| formula | space group | case | theory | remark | highest phonon wavenumber at q = 0 (without LO–TO splitting) [cm⁻¹] | measured |
|---|---|---|---|---|---|---|
| rutile GeO2 | P42/mnm | -2.4% biaxial strain in the (001) plane | CHGNet 0.3.0 (machine-learned potential) | without LO-TO splitting | 810 | unstrained GeO2 (rutile, P42/mnm): highest zone-centre phonon 870 cm⁻¹ (B2g Raman) |
| B32 AlLi | - | - | PET-OMAD-S (machine-learned potential) | without LO-TO splitting | 359 | - |
| AlB2P2As | I-4m2 | - | PET-OMAD-S (machine-learned potential) | without LO-TO splitting | 686 | - |
| Sn₃Se₂Te | P-3m1 | - | PBEsol | without LO-TO splitting | 152 | - |
| 3R-LaCuO₂ | - | - | PBEsol | without LO-TO splitting | 648 | highest zone-centre phonon 652 cm⁻¹ (3-layer polytype, powder, Raman) |
| In2GaN3 | P-3m1 | +3% biaxial strain in the (0001) plane, other dimensions held | PBEsol | without LO-TO splitting | 505 | - |
| rock salt NaBr | Fm-3m | - | PBEsol | without LO-TO splitting | 137 | NaBr (Fm-3m): highest zone-centre phonon 135 cm⁻¹ (film, far-infrared transmission) |
| Si-I | - | - | PBEsol | without LO-TO splitting | 509 | highest zone-centre phonon 520 cm⁻¹ (diamond cubic, single crystal, micro-Raman) |
| half-Heusler SnNiTi | - | - | PBEsol | without LO-TO splitting | 254 | highest zone-centre phonon 255 cm⁻¹ (Raman spectroscopy) |
| AlBP₂ | P-4m2 | pressure: 10 GPa | PBEsol | without LO-TO splitting | 715 | - |
| rock salt RbCl | Fm-3m | pressure: 2 GPa | PBE | without LO-TO splitting | 132 | RbCl (Fm-3m): highest zone-centre phonon 118 cm⁻¹ (film, far-infrared transmission) |
| hexagonal K₃Sb | - | - | PBEsol | without LO-TO splitting | 132 | - |
| TaTiGe₂ | P4mm | - | PBEsol | without LO-TO splitting | 318 | - |
| B2 RuAl | Pm-3m | +3% shear strain between [110] and [001] | PBEsol | without LO-TO splitting | 343 | - |
| HgMgS₂ | P-4m2 | - | PET-OMAD-S (machine-learned potential) | without LO-TO splitting | 346 | - |
| laurite (RuS₂) | - | - | PBEsol | without LO-TO splitting | 438 | - |
| rhombohedral AlLaO₃ | - | pressure: 3 GPa | PBEsol | without LO-TO splitting | 773 | - |
| MoNbN₂ | Imm2 | - | PBEsol | without LO-TO splitting | 581 | - |
| anatase HfO₂ | - | - | PET-OMAD-S (machine-learned potential) | without LO-TO splitting | 639 | HfO2 (monoclinic, P21/c): highest zone-centre phonon 774 cm⁻¹ (highest Raman-active mode, Raman spectroscopy) |
| CdPb₃S₄ | R-3m | - | PET-OMAD-S (machine-learned potential) | without LO-TO splitting | 235 | - |
| Ag2Ga3 | P-3m1 | - | r2SCAN | without LO-TO splitting | 163 | - |
| NbP | P-6m2 | - | SevenNet-l3i5 (machine-learned potential) | without LO-TO splitting | 373 | NbP (non-centrosymmetric body-centred tetragonal (NbAs type), I41md): highest zone-centre phonon 389.2 cm⁻¹ (single crystal, 300 K, polarized micro-Raman) |
| SnGeSi₄ | I-4m2 | under biaxial strain of +1.5% in the (001) plane | PBEsol | without LO-TO splitting | 449 | - |
| antiperovskite AlSc₃C | - | - | PET-OMAD-S (machine-learned potential) | without LO-TO splitting | 450 | - |